DFT results

formula & symmetry & system & theory & remark & result & expt. \\
\hline
Fe-Rh-Ga compound FeRh2Ga & P4/mmm, tetragonal & - & WC & - & DOS within ~0.2 eV of E_F 0.746 states/eV per atom; mean carrier speed at the Fermi energy 2.722 10⁵ m/s; DOS spin polarization near E_F -74.24 %; maximum atom-resolved spin moment 3.070 μ_B; E_MAE (easy axis > 0) 0.013 meV/atom; magnetocrystalline anisotropy energy per unit volume (positive values favor an easy axis) 0.153 MJ/m³ & - \\
BaCu2O2 & I41/amd & +3% biaxial strain in the (110) plane & HSE06 & - & theoretical direct band gap 2.885 eV; elastic strain energy 9.020 meV/atom; ⟨σ_∥⟩ (tension positive) 2.873 GPa & - \\
BaZn2As2 & P-3m1 & +2% biaxial strain in the (0001) plane & r²SCAN & - & V/N 24.8 A^3/atom & unstrained BaZn2As2 (Pnma): volume = 23.19 Å³/atom (diffraction) \\
Mo-Pt-Ni compound Mo4PtNi & P2/m, monoclinic & - & HSE06 & doubtful: it includes the strain energy of another functional's geometry & ΔE_f 0.05 eV/atom & - \\
VCu & P4/mmm & - & v2-sregTM & - & DOS within ~0.2 eV of E_F 1.236 states/eV per atom; mean carrier speed at the Fermi energy 3.700 10⁵ m/s & - \\
MoGaO2 & R-3m & - & HSE06 & - & theoretical E_g 0.00 eV & - \\
Tl2Se & P-3m1 & on the lattice of In2Se & optPBE-vdW & - & theoretical E_g 0.00 eV & - \\
Pd-Cu-Ag compound Pd2Cu2Ag3 & Cm, monoclinic & (010) in-plane biaxial strain of +1% & PBEsol & - & V/N 14.6 A^3/atom & - \\
calcium manganese phosphide (CaMn2P2) & I4/mmm, tetragonal & - & r²SCAN & - & theoretical E_g 0.00 eV & - \\
Sc4AgNi2Li & R-3m & - & PBEsol & - & lowest zone-center optical phonon frequency (negative if imaginary) 74.93 cm-1 & - \\
InAlPAs & P3m1, trigonal & - & PBEsol+D3(BJ) & - & ΔE_f -0.25 eV/atom & - \\
palladium cobalt platinum germanide (PdCo2PtGe2) & P3m1, trigonal & - & LDA & - & V/N 13.1 A^3/atom & - \\
Ga6As5Sb & P3m1 & - & PBEsol & - & lowest zone-center optical phonon frequency (negative if imaginary) 34.25 cm-1 & - \\
MnP-type palladium monogermanide & - & (001) in-plane biaxial strain of -1.2% & WC & - & DOS within ~0.2 eV of E_F 0.266 states/eV per atom & - \\
carbon diselenide & P4_2/mnm, tetragonal & strained +2.25% in shear between [110] and [001] & HSE06+D3 & - & ⟨d_NN⟩ 1.686 Å; shortest C nearest-neighbour distance 1.686 Å; maximum distance from C to its first-shell neighbors 1.686 Å & - \\
ZnInGeAs3 & Cm, monoclinic & - & r²SCAN & - & theoretical E_g 0.00 eV & - \\
CI3F & Pnma, orthorhombic & 3 GPa & LDA & doubtful & electron effective mass 1.41 m_e & - \\
Hf4SiC5 & R3m, rhombohedral & - & LAK & - & DOS within ~0.2 eV of E_F 0.493 states/eV per atom & - \\
In2B2P3As & P3m1, trigonal & - & LDA & - & theoretical E_g 0.00 eV & - \\
copper germanium telluride & Cm, monoclinic & Cm-ordered & r²SCAN & - & DOS within ~0.4 eV of E_F 0.393 states/eV per atom; E − E(Imm2 ordering) 47.15 meV/atom & - \\
MnAg5Al & P4/mmm & - & AM05 & - & DOS within ~0.4 eV of E_F 0.446 states/eV per atom; maximum atom-resolved spin moment 4.045 μ_B & - \\
Na3ClI2 & Imm2, orthorhombic & - & r²SCAN & - & electron effective mass 0.39 m_e & - \\
zinc vanadium oxide (ZnV2O4) & I4_1/amd, tetragonal & 4 GPa & HSE06 & - & magnetization M 0.00 Bohr magnetons per atom & - \\
uranium iridium silicide (UIr2Si2) & I4/mmm, tetragonal & - & MACE-MPA-0 (machine-learned potential) & - & V/N 16.5 A^3/atom & UIr2Si2 (P4/nmm): volume = 16.25 Å³/atom (diffraction) \\
CaPbGe2O6 & Fm-3m, cubic & - & r²SCAN & - & ΔE_f -1.98 eV/atom & - \\
K3SeO4F & P-43m, cubic & - & HSE06 & - & mass density 2.692 g/cc; ⟨d_NN⟩ 2.143 Å; a 5.564 Å & - \\
strontium zirconium nitride (SrZrN2) & I-42d, tetragonal & 1.5 GPa & HSE06 & - & relative volume change -2.130 % & - \\
AlBN2 & P3m1 & - & RPA@r2SCAN & doubtful: it includes the strain energy of another functional's geometry & ΔE_f -1.05 eV/atom & - \\
C2H7N3O2 & P-1, triclinic & (010) biaxial strain, ε_∥ = +2.4%, ε_⊥ = 0 & rVV10 & - & elastic strain energy 1.285 meV/atom; ⟨σ_∥⟩ (tension positive) 1.009 GPa & - \\
Mn2Fe3Co5 & P4/mmm & - & PBEsol & - & magnetization M 0.80 Bohr magnetons per atom & - \\
Pd-In compound PdIn & Pm-3m, cubic & (110) in-plane biaxial strain of +2.4% & optB86b-vdW & - & DOS within ~0.2 eV of E_F 0.379 states/eV per atom; mean carrier speed at the Fermi energy 9.443 10⁵ m/s; elastic strain energy 8.464 meV/atom; ⟨σ_∥⟩ (tension positive) 3.213 GPa & - \\
lead zirconium oxide (Pb4Zr3O10) & I4/mmm, tetragonal & - & MACE-MPA-0 (machine-learned potential) & without LO-TO splitting & top zone-centre optical mode 727 cm-1 & - \\